When Fr2GeF6 [Fm-3m] is calculated with hybrid DFT (HSE06), the static dielectric constant is 6.1.
We ran r²SCAN+rVV10 on Lu2SnTe4 [Fd-3m] and found that its static dielectric constant is 17.3.
We ran DFT (r2SCAN) on rock-salt CsF [Fm-3m] and found that its static dielectric constant is 8.4. In experiments on CsF (Fm-3m), the static permittivity is 8.08 (293 K).
When SrZrN2 [P63/mmc] is calculated with r²SCAN+rVV10, the static dielectric constant is 77.8.
We ran DFT (PBEsol) on CaO6SrZr2 [P4_2mc] and found that its static dielectric constant is 42.6.
When BF4Rb [I4_1/amd] is calculated with r²SCAN+rVV10, the static dielectric constant is 4.3.
We ran r²SCAN+rVV10 on ClCoTe [C2/m] and found that its static dielectric constant is 12.3.
We ran hybrid DFT (HSE06) on molybdomenite (O3PbSe) and found that its static dielectric constant is 28.9.
When BrHOZn [Pna2_1] is calculated with r²SCAN+rVV10, the static dielectric constant is 6.1.
When ClNbO4 [P2_1] is calculated with r²SCAN+rVV10, the static dielectric constant is 36.3.
We ran DFT (r2SCAN) on Li2Ge2O5 [Ccc2] and found that its static dielectric constant is 5.8.
We ran r²SCAN+rVV10 on I2Sn [Pnma] and found that its static dielectric constant is 24.2.
We ran DFT (r2SCAN) on Cs2F5Ga [P4/mmm] and found that its static dielectric constant is 5.8.
We ran DFT (r2SCAN) on Ba2F6Mg [P-3m1] and found that its static dielectric constant is 12.0.
We ran DFT (r2SCAN) on Ca2Nb2O7 [Cc] and found that its static dielectric constant is 99.5. In experiments on Ca2Nb2O7 (phase not stated), the static permittivity is 46.
We ran DFT (r2SCAN) on BLiO2 [Cmc2_1] and found that its static dielectric constant is 4.9.
When GeHg2Se4 [I-4] is calculated with r²SCAN+rVV10, the static dielectric constant is 17.3.
We ran r²SCAN+rVV10 on Na2O2 [Cmce] and found that its static dielectric constant is 4.9.
When BeNaP [P4/nmm] is calculated with DFT (r2SCAN), the static dielectric constant is 11.9.
When O8Sr2Ti3 [C2/m] is calculated with DFT (r2SCAN), the static dielectric constant is 85.9.
We ran r²SCAN+D4 on zircon-type BNbO4 and found that its static dielectric constant is 16.6.
We ran DFT (r2SCAN) on F4O12Te7 [P1] and found that its static dielectric constant is 17.0.
We ran DFT (r2SCAN) on As2K2Pt [Cmcm] and found that its static dielectric constant is 12.9.
We ran r²SCAN+D4 on TeS [P3221] and found that its static dielectric constant is 11.8.